Simulation summary

MACE-MPA-0 (machine-learned potential) predicts that CdMgGe2O6 (R3) (remark: without LO-TO splitting) has a highest optical phonon frequency at Γ of 661 cm^-1.
DFT-PBEsol gives ordered HfS0.5Se1.5 (P-3m1, trigonal) (ordered P-3m1 structure with 12% unlike-atom pairs) (remark: doubtful: it includes the strain energy of another functional's geometry) a relative energy E_rel (reference: P3m1 ordering) of 2.756 meV atom⁻¹.
AM05 gives antifluorite Li2S (biaxial ε∥ = -2%, (001) plane) a static εr of 7.3.
SevenNet-l3i5 (machine-learned potential) gives YCr2B6 (Immm, orthorhombic) an E_form of -0.59 eV per atom.
rigid-ion Morse (force field) gives TiSi2O6 (C2, monoclinic) a cell volume per atom of 14.4 Å³/atom.
EAM (force field) gives W3Ni (Pm-3m, cubic) a longitudinal acoustic velocity (polycrystalline average) of 3.665 km/s, a transverse acoustic velocity vT in polycrystalline form of 1.678 km/s and a Debye temperature (elastic) of 224.1 K.
DFT-r2SCAN gives lonsdaleite (C) a calculated lowest direct band-gap energy E_dir of 5.230 eV. Experiment gives C (diamond, Fd-3m) a smallest direct gap of 7.3 eV (Γ25'v to Γ15c).
DFT-PBE gives V12AlSn3 (Pmmm) (+1.5% biaxial strain in the (100) plane) an electronic density of states near the Fermi level (within about 0.4 eV) of 1.262 states/eV per atom, an E_strained − E_unstrained of 2.804 meV atom⁻¹ and an average of the two in-plane principal stresses (tension taken as positive) of 2.813 GPa.
PBE+D3(BJ) gives alpha-quartz SiO2 (P3221, trigonal) a calculated lowest direct band-gap energy E_dir of 6.090 eV. Experimentally, SiO2 (P42/mnm) has an optical gap of 8.75 eV (single crystal, 290 K, optical absorption threshold).
DFT-PBE gives CrBi2SnO6 (R3, rhombohedral) an electronic density of states near the Fermi level (within about 0.2 eV) of 0.227 states/eV per atom, an electron spin polarization in an energy window around EF of -20.42 % and a maximum local spin moment of 2.860 μ_B.
MACE-MPA-0 (machine-learned potential) predicts that MnP-type PtGe (Pnma) (-1.2% biaxial strain in the (001) plane) has an E_strained − E_unstrained of 2.963 meV atom⁻¹ and an average of the two in-plane principal stresses (tension taken as positive) of -2.400 GPa.
DFT-PBEsol predicts that Ge2N2O (Cc, monoclinic) (+0.5% [010] uniaxial strain) has a lattice parameter along the a axis of 9.870 angstrom, a b of 5.458 angstrom, a c of 5.930 angstrom, a density of 4.661 g/cm^3, an average nearest-neighbor distance ⟨dNN⟩ of 1.814 angstrom and a shortest Ge–neighbor distance in the first coordination shell of 1.795 angstrom.
rev-vdW-DF2 gives ordered W0.25Mo0.75O3 (Pm, monoclinic) (shear strain of +0.75% between the [100] and [001] directions) a calculated lowest direct band-gap energy E_dir of 2.256 eV.
EAM (force field) predicts that PtNi3 (Cmmm, orthorhombic) has a cell volume per atom of 11.5 Å³/atom.
DFT-PBEsol predicts that ordered GaAs0.6Sb0.4 (Cm, monoclinic) (biaxial ε∥ = -3.6%, (001) plane) has an E_strained − E_unstrained of 25.35 meV atom⁻¹ and an average of the two in-plane principal stresses (tension taken as positive) of -4.594 GPa.
DFT (LDA) gives m-ZrO2 (remark: doubtful: it includes the strain energy of another functional's geometry) an E_form of -3.83 eV per atom. Measurements on it find a formation enthalpy of -258.5 kcal/mol, or -3.737 eV/atom (monoclinic, 298 K).
DFT-PBEsol gives GaInO3 (Cm, monoclinic) (remark: doubtful: the result may have an error that comes from the set-up or the analysis) a mean first-shell distance at the In site of 2.137 angstrom.
DFT (LDA) gives α-Hf an electronic density of states near the Fermi level (within about 0.2 eV) of 0.821 states/eV per atom and a mean Fermi speed of 3.850 10⁵ m/s.
DFT-PBEsol gives CuPt-ordered In0.5Ga0.5Sb (remark: without LO-TO splitting) a highest optical phonon frequency at Γ of 204 cm^-1.
DFT-r2SCAN gives Co7Si4 (P-6m2, hexagonal) (without spin polarization) (remark: doubtful: it includes the strain energy of another functional's geometry) a total energy with respect to the ferromagnetically initialised solution of 67.94 meV per Co atom.
MACE-MPA-0 (machine-learned potential) gives PdNi (P-3m1, trigonal) (biaxial ε∥ = -2%, (0001) plane) a cell volume per atom of 13.1 Å³/atom.
PBE+D3(BJ) predicts that ordered SnWS3.5Se0.5 (P3m1, trigonal) has a cell volume per atom of 19.8 Å³/atom.
PBE0@PBE gives ZnSiN2 (P3m1, trigonal) (shear strain of +1.5% between the [11-20] and [1-100] directions) a calculated lowest direct band-gap energy E_dir of 2.690 eV.
rSCAN gives ordered Ge1.5Si1.5N4 (Pm, monoclinic) (remark: doubtful: it includes the strain energy of another functional's geometry) an E_form of -0.75 eV per atom.
DFT-PBE gives ordered CoGe0.5Si0.5 (P4/mmm, tetragonal) (lattice fixed to that of Ru2GeSi) a net magnetic moment μ of 0.35 μB/atom.
AM05 predicts that Sr2HfFeO6 (Fm-3m, cubic) has a net magnetic moment μ of 0.20 μB/atom.
DFT-PBE gives a 2D form of ordered Bi2S1.5Te1.5 (+3% in-plane uniaxial strain perpendicular to the shortest lattice vector) a conduction-band effective mass of 0.12 mₑ.
PET-OMat-S (machine-learned potential) predicts that B3 AlP (biaxial ε∥ = -3%, (110) plane) has a cell volume per atom of 20.1 Å³/atom.
WC predicts that Ga2AlSb3 (I-4m2) has a calculated lowest direct band-gap energy E_dir of 0.321 eV.
DFT-r2SCAN gives BiO2 (P42/mnm, tetragonal) (under an applied pressure of 8 GPa) a volume change of -5.097 %.
DFT-PBE predicts that ordered PtGe0.375Si0.625 (Pm, monoclinic) (biaxial ε∥ = +0.5%, (001) plane) has a lattice parameter along the a axis of 5.742 angstrom, a b of 3.680 angstrom, a c of 12.10 angstrom, a density of 12.46 g/cm^3, an average nearest-neighbor distance ⟨dNN⟩ of 2.452 angstrom and a shortest Si–neighbor distance in the first coordination shell of 2.411 angstrom.
DFT-PBE predicts that CsTiBr3 (P63/mmc, hexagonal) (+1% [1-100] uniaxial strain) has a mean strain normal to the load axis of -0.232 %.